| formula | space group | system | observed | theory | remark | result |
|---|---|---|---|---|---|---|
| hexagonal Li (elemental lithium) | P6$_{3}$/mmc | - | volume 21.34 Å³/atom (78 K, diffraction) | vdW-DF-C09 | - | atomic volume 20.3 Å3/atom |
| tetragonal As1 Ga1 Mo1 | I4mm | +1.6% biaxial strain in the (110) plane | - | PW91 | - | average DOS within approximately ±0.2 eV of the Fermi level 0.236 states/eV per atom; avg. Fermi velocity v$_{F}$ 3.566 10⁵ m/s |
| Hf1 Pt1 S2 Se2 | - | atomically thin sheet, +1.6% biaxial strain in its plane | - | PBE0@PBE | - | theoretical E$_{gap}$ 2.02 eV |
| CsCl-type nickel monosilicide | - | - | NiSi (Pnma): bulk modulus 165 GPa (powder, 300 K, synchrotron X-ray diffraction in a diamond anvil cell) | DFT-r2SCAN | - | K$_{0}$ 195 GPa |
| bcc elemental potassium | - | - | volume 71.77 Å³/atom (66 K, diffraction) | DFT-PBEsol | doubtful | atomic volume 70.7 Å3/atom |
| C16 Zr$_{2}$Ni | - | - | - | r2SCAN+rVV10 | - | average DOS within approximately ±0.2 eV of the Fermi level 0.942 states/eV per atom |
| trigonal Cr1 N8 Ta7 | P$\bar{3}$m1 | - | - | DFT-PBEsol | - | average DOS within approximately ±0.4 eV of the Fermi level 0.360 states/eV per atom |
| Heusler MnCo$_{2}$Si | Fm$\bar{3}$m | at 5 GPa | MnCo2Si (full-Heusler, Fm-3m) at ambient pressure: saturation moment per atom 1.27 μB (bulk) | DFT-r2SCAN | - | net spin moment 1.25 μB/atom |